DFT results

## BC2Ta (P6_3mc)
PET-OMat-S (machine-learned potential) results
E_form: 0.54 eV per atom

## PtSiZr (P4_2/mmc)
SevenNet-0 (machine-learned potential) results
energy relative to the ordered F-43m structure: 218.2 meV/atom

## HfVO4 (Cmmm), -1.5% biaxial strain in the (001) plane
AM05 results
near-Fermi-level density of states (DOS, window half-width ≈ 0.2 eV): 0.558 states/eV per atom
spin polarisation near the Fermi level: 99.99 %
highest spin magnetic moment among all atomic sites: 0.987 Bohr magnetons

## Al3B2GaN6 (P3m1)
TPSS results
conduction-band effective mass: 0.43 m_e

## Ta4CN (P31m)
PET-MAD-S 1.6 (machine-learned potential) results
bulk modulus B: 254 GPa

## MoW3 (P2/m), -2.4% biaxial strain in the (100) plane, other dimensions held
EAM (force field) results
ΔE vs. the undeformed cell: 42.12 meV/atom
mean in-plane stress (negative in compression): -18.74 GPa

## rock salt indium(III) nitride
DFT (PBE) results
volume per atom: 13.0 Å3/atom
experimental value: InN (P63mc): volume 15.39 Å³/atom (diffraction)

## N8VW7 (P3m1), +0.75% uniaxial strain along [0001]
PET-MAD-S 1.6 (machine-learned potential) results
volume per atom: 10.0 Å3/atom

## B2HfTi (Pmc2_1), -2% uniaxial strain along [100]
DFT (PBEsol) results
unit cell dimension a: 3.057 Å
lattice constant b: 4.747 Å
c-axis lattice parameter: 6.298 Å
density: 9.008 g/cm^3
avg. NN distance rNN: 2.098 Å
min. B–1NN distance: 1.805 Å

## AlLa2O6Ru (P4/mmm), at 12 GPa
DFT (PBEsol) results
volume per atom: 10.9 Å3/atom

## HfO4Zr (P-4m2), +1% biaxial strain in the (001) plane
GW (G0W0@PBE) results
calculated minimum direct energy gap: 5.763 eV

## vanadium disulfide, 2D form
DFT (PBE) results
remark: doubtful: the gap is so narrow that the bands may be crossed or inverted
calculated band-gap energy: 0.05 eV

## Cu2NiPb (Fm-3m)
DFT (PBEsol) results
E_form: 0.26 eV per atom

## HfMoN2 (P-6m2)
optB88-vdW results
near-Fermi-level density of states (DOS, window half-width ≈ 0.2 eV): 0.648 states/eV per atom
average electron speed at the Fermi level: 2.830 10⁵ m/s

## Li2NbSe6Ta (R-3), on the lattice of Li2NbBiSe6
DFT (PBE) results
remark: doubtful: it relaxed to a cell whose proportions differ from the given one's by over 8%
near-Fermi-level density of states (DOS, window half-width ≈ 0.2 eV): 0.129 states/eV per atom

## cubic potassium cadmium fluoride (Pm-3m), at 12 GPa
GLLB-SC results
calculated band-gap energy: 6.13 eV

## InN5Sc4 (R-3m)
DFT (r2SCAN) results
E_form: -1.73 eV per atom

## C6MoSi2Ti3 (C2), -1% biaxial strain in the (001) plane
SevenNet-0 (machine-learned potential) results
ΔE vs. the undeformed cell: 1.249 meV/atom
mean in-plane stress (negative in compression): -1.654 GPa

## MnZn3 (P4/mmm)
DFT (PBEsol) results
unit cell dimension a: 3.798 Å
c-axis lattice parameter: 3.602 Å
density: 8.025 g/cm^3
avg. NN distance rNN: 2.617 Å
min. Mn–1NN distance: 2.617 Å
longest Mn–neighbour distance in the first coordination sphere: 2.685 Å

## rock salt barium sulphide (Fm-3m)
DFT (PBEsol) results
remark: without LO-TO splitting
maximum zone-center phonon frequency (no LO-TO splitting): 147 cm^-1
experimental value: highest zone-centre phonon 150 cm⁻¹ (infrared reflection TO mode)

## TaIrCo2 (P4/mmm)
SevenNet-0 (machine-learned potential) results
lowest zone-centre optic mode frequency (negative when imaginary): 49.15 cm^-1

## manganese metal (Fm-3m)
SevenNet-0 (machine-learned potential) results
bulk modulus B: 253 GPa
experimental value: Mn (I-43m): bulk modulus 124 GPa (compressibility)

## CoGe4Pt3 (Pm)
DFT (PBE) results
volume per atom: 15.9 Å3/atom

## AlBP2 (R3m)
PET-OMat-S (machine-learned potential) results
volume per atom: 16.2 Å3/atom

## Hf2PtZn (P4mm)
DFT-LDA results
near-Fermi-level density of states (DOS, window half-width ≈ 0.2 eV): 0.596 states/eV per atom
average electron speed at the Fermi level: 3.976 10⁵ m/s

## strontia (P6_3/mmc), started as P63/mmc
DFT (PBEsol) results
calculated minimum direct energy gap: 2.617 eV
experimental value: SrO (Fm-3m): smallest direct gap 5.79 eV (at X, at an unstated temperature, by optical measurements, on a single crystal)

## C8Si5Zr3 (P3m1), +1% uniaxial strain along [0001]
DFT (PBE) results
mh* (harmonic average over directions): 0.369 m_e
ΔE vs. the undeformed cell: 1.285 meV/atom
σ (uniaxial, tension positive): 3.333 GPa

## PbO, sheet, on the lattice of SnO
HSE03 results
calculated band-gap energy: 3.84 eV

## GeN4Si2 (Pm)
GFN1-xTB (tight binding) results
volume per atom: 11.8 Å3/atom

## Cu7InO4 (C2/m), +2.25% biaxial strain in the (001) plane, other dimensions held
DFT (r2SCAN) results
ΔE vs. the undeformed cell: 7.880 meV/atom
mean in-plane stress (negative in compression): 3.752 GPa

## AsIn2P (P3m1), +1% biaxial strain in the (0001) plane
DFT (r2SCAN) results
volume per atom: 27.5 Å3/atom

## Cd2SSe (P-4m2), P-4m2 order with 33% unlike pairs
PET-OMAD-S (machine-learned potential) results
energy relative to the ordered I212121 structure: 0.386 meV/atom